Computed values

* LiYF<sub>4</sub> [I4<sub>1</sub>/a, No. 88]: HSE06+D3 calculated smallest direct gap 10.45 eV [measured: band gap = 10.0 eV (scheelite)]
* B1 RbCl: r2SCAN meta-GGA bulk modulus 17 GPa [measured: bulk modulus = 15.6 GPa (NaCl structure, 298 K, adiabatic)]
* Ti<sub>3</sub>SiC<sub>2</sub> [P6<sub>3</sub>/mmc, No. 194]: DFT (PBE) ΔH<sub>f</sub> -0.84 eV per atom
* C1b MnNiSb: MS2 unit-cell parameter a 5.852 Å [measured: a = 5.93 Å (half-Heusler)]
* CsH2PO4 [P21/m]: r²SCAN+rVV10 volume 14.0 Å³/atom [measured: volume = 14.67 Å³/atom (diffraction)]
* CePt [Cmcm]: SCAN unit-cell parameter a 3.838 Å, b 11.133 Å, cell parameter along the c axis 4.334 Å [measured: a = 3.884, b = 10.845, c = 4.516 Å (diffraction, on the paper's own axes)]
* Ag3CuS2 [I41/amd], on the r2SCAN structure: PBE0 calculated smallest direct gap 1.60 eV [measured: optical gap = 1.05 eV (at room temperature, by diffuse reflectance, on a powder)]
* rock-salt RbF [Fm-3m, No. 225]: r²SCAN0 volume 22.1 Å³/atom [measured: volume = 22.43 Å³/atom (diffraction)]
* orthoferrite TbFeO<sub>3</sub>: HSE06+D3 ε<sub>s</sub> 23.5 [measured: static permittivity = 20.5 (orthorhombic perovskite, single crystal, along a, 300 K, infrared reflectivity fit)]
* filled skutterudite PrFe<sub>4</sub>P<sub>12</sub>: HSE06+D3 volume 13.2 Å³/atom [measured: volume = 14.03 Å³/atom (diffraction)]
* TmZn [Pm-3m]: revPBE unit-cell parameter a 3.553 Å [measured: a = 3.516 Å (CsCl type, 298 K)]
* hexagonal NiS: PBE0 c<sub>33</sub> 186 GPa, c<sub>44</sub> 46.3 GPa, c<sub>66</sub> 56.0 GPa
* BeAl6O10 [P21/c]: PBE+D3 calculated energy gap 5.40 eV
* pyrite-type NiS<sub>2</sub> [Pa-3, No. 205]: DFT (PBEsol) ΔH<sub>f</sub> -0.37 eV per atom [measured: formation enthalpy = -131.38 kJ/mol (298 K)]
* CsNbB2O6 [Pmn21]: BLYP volume 15.8 Å³/atom [measured: volume = 14.58 Å³/atom (diffraction)]
* monoclinic K<sub>3</sub>YF<sub>6</sub>: HSE06 hybrid DFT (remark: the highest polar mode's) transverse optical phonon frequency at the Γ point 406 1/cm
* C15 ZrMo2 [Fd-3m]: RPBE unit-cell parameter a 7.653 Å [measured: a = 7.59 Å (MgCu2 type, as-cast alloy)]
* BaIn<sub>2</sub>O<sub>4</sub> [P2<sub>1</sub>/c, No. 14]: revPBE ΔH<sub>f</sub> -1.71 eV per atom
* monoclinic NaSbS<sub>2</sub>: HSE06+D3 calculated smallest direct gap 1.19 eV [measured: NaSbS2 (alloy, Fm-3m): smallest direct gap = 2.0 eV (film, optical absorption)]
* BaCrO4 [Pnma]: revPBE+D3 isotropic shear modulus 9.58 GPa, orientation-averaged Young's modulus 26.8 GPa, isotropic transverse contraction ratio 0.401, c<sub>11</sub> 76.5 GPa, c<sub>12</sub> 38.6 GPa, c<sub>13</sub> 34.9 GPa
* pyrite-type MnSe2 [Pa-3]: r²SCAN0 ΔH<sub>f</sub> -0.84 eV per atom [measured: formation enthalpy = -180.5 kJ/mol (single crystal, 298.15 K, recalculated from 630-760 K with estimated heat capacity, emf)]
* rhombohedral As: HSEsol (remark: it relaxed far from the starting structure) isotropic shear modulus 14.1 GPa, orientation-averaged Young's modulus 34.3 GPa, isotropic transverse contraction ratio 0.222, c<sub>11</sub> 123 GPa, c<sub>12</sub> 21.3 GPa, c<sub>13</sub> 8.1 GPa [measured: Young's modulus = 75.8 GPa, C11 = 123.6 GPa (295 K, quoted from Pace et al.), C12 = 30.3 GPa (single crystal, ultrasonic pulse echo), C13 = 62.3 GPa (295 K, quoted from Pace et al.)]
* hydrophilite (CaCl<sub>2</sub>): r²SCAN+D4 unit-cell parameter a 6.189 Å, b 6.467 Å, cell parameter along the c axis 4.140 Å [measured: a = 6.24, c = 4.2 Å (on the paper's own axes)]
* AgBiP<sub>2</sub>S<sub>6</sub> [P-1, No. 2]: revPBE+D3 ΔH<sub>f</sub> -0.33 eV per atom
* monazite EuPO<sub>4</sub>: r²SCAN+rVV10 volume 11.7 Å³/atom [measured: volume = 11.73 Å³/atom (diffraction)]
* Sr<sub>2</sub>CdGe<sub>2</sub>OS<sub>6</sub> [P-42<sub>1</sub>m, No. 113]: HSE06 hybrid DFT calculated smallest direct gap 3.70 eV [measured: band gap = 2.95 eV (optical)]
* ε-FeSi: optB86b-vdW unit-cell parameter a 4.433 Å [measured: a = 4.486 Å (B20 cubic chiral, single crystal, 300 K, single-crystal X-ray diffraction)]
* α-NbO<sub>2</sub> [I4<sub>1</sub>/a, No. 88]: rVV10 ΔH<sub>f</sub> -2.75 eV per atom [measured: formation enthalpy = -188.9 kcal/mol (deformed rutile, 298.15 K, third-law analysis of data at 1177-1361 K, equilibrium with Cr)]
* LiCa<sub>3</sub>OsO<sub>6</sub> [R-3c, No. 167]: RPBE volume 12.9 Å³/atom [measured: volume = 12.17 Å³/atom (290 K, diffraction)]
* MoPt2-type VPt<sub>2</sub> [Immm, No. 71]: vdW-DF3-opt2 V spin moment 0.00 μ_B
* GaCl<sub>3</sub> [C2/m, No. 12]: r²SCAN+D3 volume 28.9 Å³/atom [measured: volume = 29.31 Å³/atom (diffraction)]
* KIn(TeO<sub>3</sub>)<sub>2</sub> [Pnma, No. 62], structure from r2SCAN relaxation: HSE06 hybrid DFT calculated smallest direct gap 4.11 eV